Calculated properties

PET-OMat-S (machine-learned potential) gives Ta3Se4 in C2/m a compression modulus of 100 GPa.

DFT (PBEsol) predicts that Cs2PbGeI6 in No. 225 (remark: without LO-TO splitting) has a highest Γ-point phonon frequency of 126 1/cm.

PBE+U gives K2V2O5F2 in C2/c an average volume per atom of 18.2 Å^3/atom.

PET-MAD-S 1.6 (machine-learned potential) gives MoTaAs3 in No. 12 (-1% uniaxial strain along [100]) an average volume per atom of 18.4 Å^3/atom.

DFT (LDA) predicts that B2 cobalt aluminide in No. 221 has an electronic density of states near the Fermi level (within about 0.2 eV) of 0.401 states/eV per atom, a mean carrier speed at the Fermi energy of 3.383 10⁵ m/s, a modulus of rigidity (Hill average) of 123.1 GPa, a Young's modulus (Voigt–Reuss–Hill average) of 308.7 GPa, an elastic stiffness coefficient c11 of 321.7 GPa and an elastic stiffness coefficient c12 of 152.6 GPa. Experiment gives it a Young's modulus of 300 GPa (B2, 250 K).

PBE+D3(BJ) predicts that PbSiCl6 in C2 (-2.4% uniaxial strain along [100]) has a directionally averaged hole effective mass (harmonic mean) of 2.442 m0, an energy difference ΔE with respect to the unstrained lattice of 0.935 meV per atom and an applied uniaxial stress (σ > 0 for tension) of -0.394 GPa.

LAK gives Ba2ZrPbO6 in No. 123 an electron effective mass m* of 0.31 m0.

PET-OMat-S (machine-learned potential) predicts that HfVN2 in No. 187 has a modulus of rigidity (Hill average) of 123.5 GPa, a Young's modulus (Voigt–Reuss–Hill average) of 321.8 GPa, an elastic stiffness coefficient c11 of 462.6 GPa, an elastic stiffness coefficient c12 of 144.7 GPa, an elastic stiffness coefficient c13 of 174.6 GPa and an elastic stiffness coefficient c33 of 539.2 GPa.

PBE+D3(BJ) gives ordered SnS1.6Se0.4 in No. 156 an electron effective mass m* of 0.38 m0.

SevenNet-0+D3(BJ) (machine-learned potential) gives lanthanum aluminate in No. 160 an average volume per atom of 13.4 Å^3/atom. As measured, LaAlO3 (Pm-3m) has a volume of 11.08 Å³/atom (diffraction).

PET-OMat-S (machine-learned potential) gives Au2CuIn3Sn6 in No. 156 a compression modulus of 48 GPa.

SCAN gives Ag2CuSn in No. 156 (remark: doubtful) a mean carrier speed at the Fermi energy of 9.412 10⁵ m/s.

Stillinger-Weber (force field) predicts that Hg2ZnSSe2 in Cm has an average volume per atom of 25.2 Å^3/atom.

DFT (PBEsol) gives AgAlSSe in No. 160 (+3% biaxial strain in the (0001) plane) an average volume per atom of 23.7 Å^3/atom.

DFT (PBEsol) gives LaAg2 in Imma (+1% biaxial strain in the (010) plane) an electronic density of states near the Fermi level (within about 0.2 eV) of 0.848 states/eV per atom, an energy difference ΔE with respect to the unstrained lattice of 1.415 meV per atom and an average of the two in-plane principal stresses (tension taken as positive) of 0.974 GPa.

AM05 predicts that aluminum nitride in No. 187 (remark: doubtful: it includes the strain energy of another functional's geometry) has a ΔE relative to the ZB phase of 734.7 meV per atom.